## Cs2NiTe2 in #12
DD-r2SCANH results
calculated E_gap: 1.63 eV

## InSeO3F in P-1
PBEsol results
CBM effective mass: 0.76 m₀

## PdCo4Ag in F-43m
EAM (force field) results
cell volume per atom: 13.0 Å3/atom

## Re2S2SeTe, atomically thin sheet
WC+SOC results
calculated E_gap: 0.00 eV

## PbH3Br in #36, at p = 2.5 GPa
r2SCAN+D3(BJ) results
CBM effective mass: 0.30 m₀

## Ca2AlBiO6 in I4/m
r2SCAN results
cell volume per atom: 11.8 Å3/atom

## TiW2TaC4 in C2/m
PBEsol results
density of states N(E) averaged over approximately E_F ± 0.2 eV: 0.272 states/eV per atom

## SrMg2Te3 in #164
HSE06 results
remark: doubtful: it includes the strain energy of another functional's geometry
ΔH_f: -1.25 eV/atom

## SrCu4Sn2 in #140, under biaxial strain of +2.4% in the (001) plane
PET-MAD-S 1.6 (machine-learned potential) results
energy relative to the unstrained structure: 10.04 meV atom⁻¹
average of the two in-plane principal stresses (tension taken as positive): 3.496 GPa

## Mg2Hf2SnO8 in #12
r2SCAN results
CBM effective mass: 0.46 m₀

## RuNi3Cu4 in #115
LDA results
calculated E_gap: 0.00 eV

## In3GaAs4 in #139, at p = 2 GPa
MN15-L results
density of states N(E) averaged over approximately E_F ± 0.2 eV: 0.531 states/eV per atom

## Zr2FeAl3 in #194
MACE-MPA-0 (machine-learned potential) results
remark: not the ground state
G_Hill: 63.58 GPa
VRH-averaged elastic modulus E: 163.0 GPa
C11: 200.0 GPa
C12: 95.18 GPa
C13: 79.81 GPa
C33: 211.0 GPa

## TiCo2Ga in #225
r2SCAN results
θ_D^el: 510.1 K

## NiZnGe6N6 in #225
r2SCAN results
CBM effective mass: 0.42 m₀

## cubic K2SnCl6 in Fm-3m, +1% biaxial strain in the (001) plane
PBEsol results
cell volume per atom: 27.4 Å3/atom
experiment: unstrained K2SnCl6 (Fm-3m): volume = 27.45 Å³/atom (diffraction)

## CsCdN3O6 in #146
PBEsol results
remark: without LO-TO splitting
top zone-centre optical mode: 1384 1/cm

## Cu2HgSiO4 in #31, under uniaxial strain of -2.25% in the [010] direction
PBEsol results
cell volume per atom: 11.8 Å3/atom

## B5H9 in #107
rev-vdW-DF2 results
remark: doubtful
unit cell dimension a: 6.984 angstrom
cell length c: 5.148 angstrom
experiment: a = 7.16, c = 5.38 Å (tetragonal)

## Sb6TeO12 in #148
SevenNet-l3i5 (machine-learned potential) results
bulk modulus K: 15 GPa

## Pb2In2O5 in #71
evGW0@PBEsol results
calculated E_g (direct): 2.440 eV

## C4Cl3CoO4Si in #146, under uniaxial strain of +1.5% in the [11-20] direction
rVV10 results
energy relative to the unstrained structure: 0.069 meV atom⁻¹
uniaxial stress (tension positive): 0.077 GPa

## PuPd2Si2 in #139, under biaxial strain of +2.4% in the (110) plane, other dimensions fixed
HSE06 results
remark: doubtful: the result may have an error that comes from the set-up or the analysis
maximum local spin moment: 4.859 Bohr magnetons

## Li2MgCl4 in #65
HSE06 results
cell volume per atom: 19.7 Å3/atom

## CrCd3Te4 in #215
MGGAC results
density of states N(E) averaged over approximately E_F ± 0.2 eV: 0.654 states/eV per atom
spin polarisation of the electronic states near the Fermi level: 100 %
maximum local spin moment: 3.922 Bohr magnetons

## Pb2HgSn3S6 in #12
PBEsol results
ΔH_f: -0.42 eV/atom

## Pd2Bi in #36
optB88-vdW results
remark: doubtful: it includes the strain energy of another functional's geometry
ΔH_f: -0.19 eV/atom

## MgIrRuFeC in #47
r2SCAN+rVV10 results
remark: not the ground state
ΔH_f: -0.03 eV/atom

## InAl3Sb3As in #156
PBEsol results
remark: without LO-TO splitting
top zone-centre optical mode: 345 1/cm

## LaScAl2O6 in #44, under biaxial strain of +1.6% in the (001) plane, other dimensions fixed
PBEsol results
calculated E_g (direct): 3.725 eV

## BeCdZnSe3 in Imm2, -2.4% uniaxial strain along [010]
r2SCAN results
cell volume per atom: 22.4 Å3/atom

## BaSrTiS4 in P21/m
r2SCAN results
ΔH_f: -2.10 eV/atom